formula & space group & system & theory & remark & result & lab value \\
\hline
Sb2SiS5 & P-1 & - & r2SCAN+rVV10 & - & mean atomic volume 25.3 Å3/atom & - \\
Li4HfF8 & Pnma & - & DFT (r2SCAN) & - & enthalpy of formation -3.55 eV per atom & - \\
Te$_{2}$Se$_{2}$O$_{3}$ & P1 & - & r2SCAN+rVV10 & - & density 5.17 g/cm³; ΔE vs. competing phases 30 meV/atom; atomization energy per atom 3.40 eV per atom & - \\
K$_{2}$Na$_{2}$VMo$_{3}$O$_{12}$ & Cc & - & DFT (r2SCAN) & - & magnetic moment 0.00 Bohr magnetons per atom & - \\
inverse spinel NiMn$_{2}$O$_{4}$(1 1 0) & P4$_{1}$22 & - & r2SCAN+U & - & ionization potential (IP) 5.00 eV & - \\
YSc(BO$_{3}$)$_{2}$ & R$\bar{3}$ & species: H2O & DFT (r2SCAN) & - & energy release (−ΔE) on reactive uptake of H$_{2}$O 0.64 eV per molecule; first-step H$_{2}$O uptake by mass 0.00 % & - \\
AgGaSnO$_{2}$ & P$\bar{1}$ & - & r2SCAN+rVV10 & - & mean atomic volume 14.7 Å3/atom & - \\
Nb$_{5}$Si$_{2}$ & C2/c & - & DFT (r2SCAN) & - & mean atomic volume 17.1 Å3/atom & - \\
La$_{7}$Ga$_{3}$ & P6$_{3}$mc & - & DFT (r2SCAN) & - & mean atomic volume 32.8 Å3/atom & - \\
Sc$_{2}$MoN$_{3}$ & C222 & - & DFT (r2SCAN) & - & largest atom-resolved magnetic moment 1.08 μ_B; net magnetization 0.00 T & - \\
Ti$_{4}$As$_{3}$(1 1 0) & I$\bar{4}$3d & - & DFT (r2SCAN) & - & surface formation energy 1.53 J m⁻² & - \\
Ni$_{3}$Pd$_{4}$Ag & P4/mmm & - & DFT (r2SCAN) & the magnetic order is undecided & largest atom-resolved magnetic moment 1.01 μ_B; net magnetization 0.41 T; magnitude of the spin polarization at the Fermi level 73 %; energetic preference for ferromagnetism over the lowest-lying alternative ordering 1 meV per magnetic atom & - \\
Ca$_{3}$Sc & P312 & - & DFT (r2SCAN) & - & magnetic moment 0.00 Bohr magnetons per atom & - \\
Ag2Bi4Te7 & P21/m & no spin & r2SCAN+rVV10 & - & density 7.93 g/cm³; atomization energy per atom 2.84 eV per atom & - \\
TiVAl$_{4}$ & I4$_{1}$md & - & DFT (PBEsol) & - & bulk modulus 123 GPa & - \\
TiTaCr & C2/c & - & DFT (r2SCAN) & - & density 9.61 g/cm³; ΔE vs. competing phases 53 meV/atom; atomization energy per atom 5.33 eV per atom; total density of states (TDOS) at E$_{F}$ 0.81 per eV per atom & - \\
RhPtZn2 & Fm-3m & - & DFT (r2SCAN) & - & enthalpy of formation -0.58 eV per atom & - \\
WCoNi$_{2}$ & Pmmn & - & DFT (r2SCAN) & - & enthalpy of formation -0.01 eV per atom & - \\
ZrTiCr$_{2}$Ge$_{2}$(1 1 $\bar{2}$) & P2$_{1}$/m & - & DFT (r2SCAN) & - & surface formation energy 1.78 J m⁻² & - \\
Ti$_{2}$Mn$_{3}$Al & C2/m & - & DFT (r2SCAN) & the magnetic order is undecided & largest atom-resolved magnetic moment 2.83 μ_B; net magnetization 0.17 T; magnitude of the spin polarization at the Fermi level 14 % & - \\
CoFe$_{3}$V$_{2}$O$_{10}$ & P1 & - & r2SCAN+U & - & calculated minimum direct band gap 1.08 eV & - \\
Co$_{3}$Ge & P6$_{3}$/mmc & double counting: fixed, bands: r2scan, kelvin: 600 & r2SCAN+DMFT at 600 K with a fixed double counting & - & magnetic-ion share of the DMFT DOS at the gap edge where that share is smaller (0 if gapless or if a wide band sets the gap) 0.00 % & - \\
RuTe2 & R-3m & - & the learned potential PET-MAD, at its own relaxed structure and not DFT's & - & V$_{0}$ (MLIP-relaxed structure) 26.37 Å3/atom; E$_{f}$ (MLIP energies, MLIP-relaxed geometries) -0.164 eV per atom; formation energy with respect to competing phases, with relaxations and energies from the same ML interatomic potential 230 meV/atom & RuTe2 (Pa-3): formation enthalpy -121.1 kJ/mol (powder, 298.15 K, Knudsen effusion mass spectrometry at 860-1030 K); RuTe2 (Pnnm): volume 22.66 Å³/atom (diffraction) \\
GeTaN$_{3}$ & P6$_{1}$ & - & DFT (r2SCAN) & - & magnetic moment 0.00 Bohr magnetons per atom & - \\